A (100) slab of NiYSiN in P4/nmm, no. 129 (9.0 Å film) was studied in HSE, where its E_vac − EF equals 3.52 eV.
Within r²SCAN, a (11-20) film of Ca2N (about 7 Å thick, with Ba for the outermost Ca) is found to have an E_vac − EF of 1.98 eV.
Within vdW-DF3-opt2, a (001) slab of WMg3N3 in Cmcm, no. 63 (6.6 Å film) is found to have an E_vac − EF of 3.60 eV.
Within r²SCAN, a (11-20) slab of NiRhRu4 in P3m1, no. 156 (4.0 Å film) is found to have an E_vac − EF of 4.45 eV.
Within optB88-vdW, the (010) surface of Hf5ZrRu6 in Cmmm (6.8 Å film) is found to have an E_vac − EF of 4.79 eV.
Within GGA-PBEsol, a film, in (100) orientation, of CoMo2B2 (about 11 Å thick) is found to have an E_vac − EF of 4.53 eV.
Within r²SCAN, a (010) slab of AgMo3 in Cmmm, no. 65 (8.7 Å film) is found to have an E_vac − EF of 4.49 eV.
Within AM05, a (11-20) slab of GaCuMn in P-6m2, no. 187 (4.1 Å film) is found to have an E_vac − EF of 4.40 eV.
Within rev-vdW-DF2, a (010) slab of WTi4 in P2_1/m, no. 11 (6.9 Å film) is found to have an E_vac − EF of 4.52 eV.
A (11-20) slab of Sn4AuNi2 in R-3m, no. 166 (4.2 Å film) was studied in BEEF-vdW, where its E_vac − EF equals 4.61 eV.
A (100) slab of Co2Ir3Ru2 in C2/m, no. 12 (8.7 Å film) was studied in vdW-DF2, where its E_vac − EF equals 4.79 eV.
A (100) film of TaWMo (about 13 Å thick, with Co for the outermost Mo) was studied in GGA-PBEsol, where its E_vac − EF equals 4.01 eV.
A (10-11) slab of ordered W0.5Mo0.5Ru3 in P-3m1, no. 164 (8.3 Å film) was studied in DFT-LDA, where its E_vac − EF equals 4.79 eV.
The (100) surface of Sr2IrO3 in Immm (7.3 Å film) was studied in GGA-PBEsol, where its E_vac − EF equals 2.50 eV.
A (110) slab of AgAuTiMg in F-43m, no. 216 (9.1 Å film) was studied in GAM, where its E_vac − EF equals 3.94 eV.
A sheet of TiTe2 in P63mc (2 layers) was studied in TM, where its E_vac − EF equals 4.89 eV. In the lab, TiTe2 (1T-CdI2 type, P-3m1) shows a work function of 5.5 eV ((001) face, very-low-energy electron diffraction).
A (010) film of W5Ag (about 14 Å thick ({100} on the underlying cubic axes)) was studied in HSE, where its E_vac − EF equals 4.32 eV.
Within GGA-PBEsol, a (001) slab of NiPt8 in I4/mmm, no. 139 (7.7 Å film) is found to have an E_vac − EF of 5.65 eV.
A sheet of Nb3ReSe8 in Cm (2 layers) was studied in rVV10, where its E_vac − EF equals 5.46 eV.
Within GGA-PBEsol, a (100) slab of InCu2Sc2 in P4/mbm, no. 127 (3.6 Å film) is found to have an E_vac − EF of 3.48 eV.
The (11-20) surface of CoCuSn4 in R-3m (6.6 Å film) was studied in r²SCAN, where its E_vac − EF equals 4.49 eV.
Within GGA-PBEsol, the (110) surface of Fe5Al4Si in P4/mmm (8.0 Å film) is found to have an E_vac − EF of 4.73 eV.
The (101) surface of TaNb2Mo3 in P4/mmm (6.1 Å film) was studied in HSE, where its E_vac − EF equals 3.69 eV.
A (101) slab of Co5TaTi4 in P4/mmm, no. 123 (11.4 Å film) was studied in r²SCAN, where its E_vac − EF equals 3.99 eV.
Within TM, a (0001) slab of Co3Cr in P6_3/mmc, no. 194 (7.8 Å film) (remark: doubtful) is found to have an E_vac − EF of 5.06 eV.
The (100) surface of V4N3 in I4/mmm (4.0 Å film) was studied in GGA-PBEsol, where its E_vac − EF equals 3.48 eV.
Within r²SCAN, a (110) slab of CsCl-type ThSe (20.4 Å film) is found to have an E_vac − EF of 2.35 eV.
Within optB86b-vdW, a (010) slab of AlZn3Ca2 in Cm, no. 8 (8.9 Å film) is found to have an E_vac − EF of 3.73 eV.
The (100) surface of LaNiGeN in P4/nmm (3.8 Å film) was studied in GGA-PBEsol, where its E_vac − EF equals 3.05 eV.
Within HSE, a (10-10) slab of InZnNi4Hf2 in P-3m1, no. 164 (7.2 Å film) is found to have an E_vac − EF of 3.98 eV.
Within GGA-PBEsol, a (110) slab of PdRh4Mg5 in P4/mmm, no. 123 (6.6 Å film) is found to have an E_vac − EF of 4.43 eV.
A (110) slab of Pd2RuHf3 in P4/mmm, no. 123 (9.0 Å film) was studied in DFT-LDA, where its E_vac − EF equals 3.89 eV.